compound	space group	system	observed	functional	remark	result
Ca2RuZnO6	I4/m	on the lattice of Sr2RuZnO6	-	PBEsol+DMFT	-	maximum long-time d-shell magnetic moment in the paramagnetic phase 1.509 μB; largest instantaneous d-electron local moment 2.136 μB
BiInS3	P21/m	(010) in-plane biaxial strain of -0.8%	-	GGA-PBEsol	-	V/N 24.6 A^3/atom
TiCo4Ga	F-43m	-	-	PBEsol+SOC	-	net spin moment 0.55 μB per atom
MoCu2Al	P63/mmc	-	-	GGA-PBEsol	-	lowest optical-branch frequency at the BZ center (negative for an imaginary mode) 112.3 cm⁻¹
AgCu2Pt	Ama2	-	-	MS-B86bl	-	density of electronic states g(E) within roughly 0.2 eV on either side of the Fermi level 0.361 states/eV per atom
ordered MgSe0.5S0.5	P-4m2	m/n superlattice, m = 2, n = 2	-	WC	-	V/N 25.0 A^3/atom
V4Nb	R-3m	-	-	GGA-PBEsol	-	c-axis resistivity scaling figure of merit (ρ_0λ) 4.668 10⁻¹⁶ Ω m²; Hill-averaged Poisson ratio 0.420; isotropic aggregate V_P 5.739 km/s; shear sound speed (polycrystalline) 2.125 km/s; Debye temperature from elastic constants 298.8 K
ScInSb2S6	R3m	(0001) in-plane biaxial strain of -1.5%	-	r2SCAN+rVV10	-	calculated bandgap 0.64 eV
PtAl5	P-3m1	-	-	r2SCAN+SOC	-	V/N 15.7 A^3/atom
Pb3Bi2S6	R-3m	-	Pb3Bi2S6 (Cmcm): volume 25.89 Å³/atom (diffraction)	DFT-LDA	-	V/N 24.9 A^3/atom
CH4	C2/c	-	-	rVV10	without LO-TO splitting	highest-frequency Γ mode without LO–TO splitting 3074 cm⁻¹
Mn2InGe	P4/mmm	-	-	PBEsol+SOC	-	density of electronic states g(E) within roughly 0.2 eV on either side of the Fermi level 0.604 states/eV per atom; largest single-site spin moment (m_max) 1.947 μB; maximum on-site orbital magnetic moment (absolute value) 0.023 μB